Simulation summary

According to DFT (PBE), neutral interstitial Nb in BaPbNb2O6 (barium lead niobium oxide) (space group P4/mmm, No. 123) (30-atom cell, from the pure elements) (remark: doubtful) has a formation energy E_f of 4.85 eV.
At the DFT (r2SCAN) level, hexagonal BaCoO3 shows an average DOS within approximately ±0.4 eV of the Fermi level of 0.377 states/eV per atom, a spin polarization near the Fermi level of -93.63 % and a maximum spin magnetic moment on a single atom of 0.798 Bohr magnetons. Experimentally, BaCoO3 (P63/mmc) has an ordered moment of 0.53 μB (hexagonal, chains of face-sharing CoO6 octahedra, for Co, neutron powder diffraction).
According to PW91, a 2D sheet of ordered GeTe0.5S0.5 has a mixing energy relative to isostructural GeTe and GeS sheets of 21.26 meV per atom.
At the DFT (LDA) level, a Ti-on-Bi substitution (site 1 of 2) in Bi2GaAlO6 (bismuth gallium aluminum oxide) (space group R3, No. 146) (1 in 8) shows a theoretical largest spacing between adjacent energy levels near the Fermi level of 2.679 eV and a theoretical highest occupied to lowest unoccupied eigenvalue gap of 0.022 eV.
At the DFT (PBEsol) level, the (001) surface of monoclinic LaTaO4 (space group P21/c) (7.6 Å film) shows an EA of 1.59 eV.
At the rSCAN level, Si4Ge3C (space group P3m1, No. 156) shows a theoretical band gap of 0.00 eV.
At the DFT (PBEsol) level, Ge2Si(100) surface (space group C2/m, No. 12) (17.8 Å film, hydrogen-capped) shows a surface energy referenced to the bulk and molecular H2 of 0.289 J/m^2.
According to DFT (LDA), the (11-20) surface of MgZnSe2 (space group P3m1) (8.2 Å film) has an ionization potential (IP) of 6.24 eV.
According to Stillinger-Weber (force field), zinc-blende HgSe(110) surface (13.1 Å film) has a surface energy σ of 0.53 J/m^2.
According to DFT (PBE), TiTaGe2Si2 (space group C2, No. 5) has a theoretical band gap of 0.00 eV.
According to DFT (PBE), TiHf2NbO8 (titanium hafnium niobium oxide) (space group C2/m, No. 12) has a maximum spin magnetic moment on a single atom of 0.536 Bohr magnetons.
At the HSE06+D3(BJ) level, the (010) surface of InGa3As3Sb (space group Cm) (10.4 Å film) shows a theoretical smallest direct gap of 1.392 eV.